Simulation summary

| Crystal | Symmetry | experimental value | Method | Atomic volume [Å^3/atom] |
|---|---|---|---|---|
| orthorhombic Mg₆SbPN₂ | #44 | - | r2SCAN meta-GGA | 15.4 |
| LiSn | I213 | LiSn (P2/m): volume = 20.53 Å³/atom (diffraction) | r2SCAN meta-GGA | 20.9 |
| tetragonal ZrSnTe | #129 | - | r2SCAN+rVV10 | 24.3 |
| tetragonal BaTiN₂ | #129 | - | r2SCAN+rVV10 | 15.8 |